NbTa (P4/mmm) was studied in PET-OMat-S (machine-learned potential) (remark: doubtful: the cell is unstable against strain in DFT), where its single-crystal elastic constant C11 equals 253.3 GPa, its single-crystal elastic constant C12 equals 120.5 GPa, its single-crystal elastic constant C13 equals 134.0 GPa, its single-crystal elastic constant C33 equals 239.2 GPa and its single-crystal elastic constant C44 equals 25.01 GPa. Within DFT (PBEsol), calcite-type BGaO<sub>3</sub> (uniaxial strain ∥ [1-100]: -1%) (remark: doubtful) is found to have a hole eff. mass (directional harmonic avg.) of 1.364 m0. Within DFT (PBE), a sheet of HfSnSe2Te2 (remark: doubtful) is found to have a vacuum work function of 5.42 eV. rutile F<sub>2</sub>Mg (P4<sub>2</sub>/mnm) (uniaxial strain ∥ [110]: +1.6%) was studied in PET-OMAD-S (machine-learned potential), where its E(ε) − E(0) equals 1.572 meV per atom and its uniaxial tensile stress (negative in compression) equals 2.795 GPa. Cd<sub>2</sub>SeTe (P3m1) was studied in DFT (PBE), where its a-axis length equals 4.532 Å, its cell length c equals 7.418 Å, its density equals 5.428 g/cm³, its mean nearest-neighbour (NN) spacing equals 2.734 Å, its shortest bond length from Cd to its first coordination sphere equals 2.687 Å and its maximum first-shell Cd–neighbour separation r<sub>max</sub> equals 2.868 Å. AsGa<sub>4</sub>PSb<sub>2</sub> (Pm) was studied in MACE-MPA-0 (machine-learned potential), where its compression modulus equals 56 GPa. Within rev-vdW-DF2, MoSe<sub>2</sub>Te<sub>2</sub>W (P3m1) (biaxially strained by -1% in the (0001) plane) is found to have a m<sub>e</sub>* of 0.51 m0. α-quartz O<sub>2</sub>Si was studied in PET-MAD-S 1.6+D3(BJ) (machine-learned potential), where its ΔE relative to P1 equals -69.55 meV per atom. Cd<sub>4</sub>S<sub>2</sub>SeTe (Cm) was studied in DFT (PBEsol), where its formation energy per atom equals -0.52 eV per atom. Ag<sub>2</sub>NbO<sub>6</sub>Ta (R3) was studied in HSE06@PBE, where its calculated band gap E<sub>g</sub> equals 3.65 eV. Within revPBE, Ba<sub>2</sub>O<sub>6</sub>ScTa (P4/mmm) (biaxially strained by +0.5% in the (110) plane) is found to have a calculated E<sub>g</sub>^dir of 1.349 eV. Experiment gives unstrained Ba2O6ScTa (Fm-3m) a band gap of 4.66 eV (powder, diffuse reflectance). CrPPb (P2<sub>1</sub>/c) was studied in DFT (PBE), where its volume per atom equals 20.5 Å³/atom. Within optB86b-vdW, ZnZr (Pm-3m) is found to have a N(E) within ~0.2 eV of E<sub>F</sub> of 0.292 states/eV per atom and a ⟨v<sub>F</sub>⟩ of 3.234 10⁵ m/s. Within PET-OMat-S (machine-learned potential), Fe<sub>2</sub>NiPd (P3m1) is found to have a volume per atom of 12.6 Å³/atom. Within r2SCAN+D3(BJ), HfSSe (P3m1) (biaxially strained by -1.5% in the (0001) plane) is found to have an out-of-plane strain ε<sub>⊥</sub> for the (0001) orientation of 0.649 %. FeSe (Cmme) (biaxially strained by +2.4% in the (001) plane) was studied in rev-vdW-DF2, where its maximum first-shell Se–neighbour separation r<sub>max</sub> equals 2.338 Å and its out-of-plane strain ε<sub>⊥</sub> for the (001) orientation equals -2.244 %.